First-principles data

SbB3P2As2 (space group P3m1, No. 156), in the AlB3P2As2 lattice; HSE (remark: without LO-TO splitting); ω_max(Γ): 834 1/cm
BiSb3SeTe5 (space group Pm), on the lattice of InSb3SeTe5; r2SCAN+D3(BJ); nearest-neighbor distance averaged over all atoms: 2.981 Å; mean bond length between the Bi site and its 6 nearest neighbours: 3.090 Å
B19 TiPt (space group Pmma, No. 51); HSE12s+SOC; density of states N(E) averaged over approximately E_F ± 0.2 eV: 0.680 states/eV per atom; mean Fermi speed: 4.162 10⁵ m/s
tetragonal yttrium oxyfluoride; r²SCAN; average electronic part of the relative permittivity: 3.207; polarization-averaged long-wavelength refractive index: 1.791; birefringence (n_e − n_o): -0.122; vs experimental value: refractive index = 1.682 (tetragonal, at 589 nm, least principal value)
Sr4Pt (space group P2/m, No. 10); PET-OMat-S (machine-learned potential); mean atomic volume: 46 Å^3/atom
TaTi2InB (space group P4/mmm); PET-OMat-S (machine-learned potential); enthalpy of formation: -0.3 eV per atom
Cd2SiGeP4 (space group I-4, No. 82); r²SCAN; ρ_calc: 4.271 g cm⁻³; nearest-neighbor distance averaged over all atoms: 2.342 Å; lattice parameter a: 5.728 Å; length of lattice vector c: 10.65 Å; Ge–neighbour distance averaged over the 4 closest atoms: 2.336 Å; Si–neighbour distance averaged over the 4 closest atoms: 2.253 Å
barium zirconate (BaZrO3) (space group P63/mmc, No. 194); N12-SX; calculated bandgap energy: 4.9 eV; vs experimental value: BaZrO3 (perovskite, Pm-3m): band gap = 5.0 eV (powder, optical spectroscopy)
Zr2AuGa (space group Pmmm, No. 47); PET-OMat-S (machine-learned potential); Voigt–Reuss–Hill shear modulus: 39.36 GPa; aggregate Young's modulus Y (VRH): 105.8 GPa; Poisson's ratio (Voigt–Reuss–Hill average): 0.344; polycrystalline longitudinal sound velocity: 4.135 km/s; aggregate shear-wave velocity V_S: 2.018 km/s; Debye temperature Θ_D from the average sound velocity: 251.6 K
In2AlGaP3As (space group Cm, No. 8); r²SCAN; lattice parameter a: 8.102 Å; b: 8.075 Å; length of lattice vector c: 5.758 Å; ρ_calc: 4.356 g cm⁻³; nearest-neighbor distance averaged over all atoms: 2.440 Å; β (conventional cell): 90.00 °
TiIr4 (space group I4/m, No. 87); r²SCAN; density of states N(E) averaged over approximately E_F ± 0.4 eV: 0.650 states/eV per atom; highest Γ-point phonon frequency of the simulation cell: 261.9 1/cm
Mg2ScTi3C2Sn2 (space group Fmmm); HSE; mean atomic volume: 16 Å^3/atom
Ta3MoSi2C2 (space group P3m1); GGA-PBEsol; bulk modulus: 241 GPa
ScGa3Al2N6 (space group P-4m2, No. 115); GGA-PBEsol (remark: doubtful); m_h* (harmonic average over directions): 0.778 m_0
YTi2N3 (space group I4/mmm, No. 139); rev-vdW-DF2; density of states N(E) averaged over approximately E_F ± 0.2 eV: 0.423 states/eV per atom
Ga2PN (space group P4/mmm, No. 123), (001)-plane biaxial strain: +2.4%, cell clamped out of plane; HSE; density of states N(E) averaged over approximately E_F ± 0.2 eV: 0.371 states/eV per atom; mean Fermi speed: 5.318 10⁵ m/s; E(ε) − E(0): 14.96 meV per atom; mean biaxial stress (tension positive): 6.813 GPa
cubic double perovskite strontium aluminum niobate; evGW0@r2SCAN; absorption edge at α = 10 μm⁻¹: 5.892 eV; power reflection coefficient at 589 nm: 11.24 %; real refractive index (589 nm): 2.009; absorption index k at 589 nm: 0.000; real refractive index (193 nm): 3.201; absorption index k at 193 nm: 0.887
Nb2PdSi2 (space group Immm, No. 71), [100] axis strained uniaxially by -1.5%; r²SCAN; d_max from Nb to its first coordination shell: 3.314 Å; mean transverse strain ε_trans: 0.507 %
Tl2HgSiSe4 (space group I-42m, No. 121), [110]–[001] shear strain: +2.4%; AM05; E(ε) − E(0): 0.328 meV per atom; shear stress σ_s: 0.165 GPa
Zr2Cd (space group I4/mmm, No. 139); HSE (remark: without LO-TO splitting); ω_max(Γ): 199 1/cm
Sc4NbV3Si4 (space group I-42m, No. 121); MACE-MPA-0 (machine-learned potential) (remark: doubtful: the cell is unstable against strain in DFT); Voigt–Reuss–Hill shear modulus: 44.96 GPa; aggregate Young's modulus Y (VRH): 117.9 GPa; Poisson's ratio (Voigt–Reuss–Hill average): 0.311; polycrystalline longitudinal sound velocity: 6.154 km/s; aggregate shear-wave velocity V_S: 3.220 km/s; Debye temperature Θ_D from the average sound velocity: 415.7 K
Mg3Mn2HgS6 (space group P3m1, No. 156); LDA+U (remark: not the ground state); mean atomic volume: 22 Å^3/atom
Ba3HfZr2O9 (space group P-3m1, No. 164); HSE; calculated lowest direct bandgap: 5.084 eV
Zr2AsPTeSe (space group Cm, No. 8); DFT-LDA; mean atomic volume: 20 Å^3/atom
Co2PtNi (space group I4/mmm, No. 139), -1% isotropic strain within the (100) plane; HISS; calculated bandgap energy: 0.0 eV
AuAlI4 (space group I-4, No. 82); GGA-PBEsol (remark: doubtful); m_h* (harmonic average over directions): 0.681 m_0
BaMgAu2Zn (space group F222, No. 22); HSE; mean atomic volume: 24 Å^3/atom
Ga (space group R-3m); vdW-DF3-opt2; density of states N(E) averaged over approximately E_F ± 0.4 eV: 0.313 states/eV per atom
SbSO (space group I4/mmm, No. 139), [110] axis strained uniaxially by +1%; HISS (remark: doubtful); calculated bandgap energy: 0.6 eV
In2As (space group P63/mmc, No. 194); r2SCAN+SOC; calculated bandgap energy: 0.0 eV
Zr2InAl (space group P4/mmm); HISS; mean atomic volume: 20 Å^3/atom
TiV6Ga (space group Amm2, No. 38); GGA-PBEsol; Debye temperature Θ_D from the average sound velocity: 368.1 K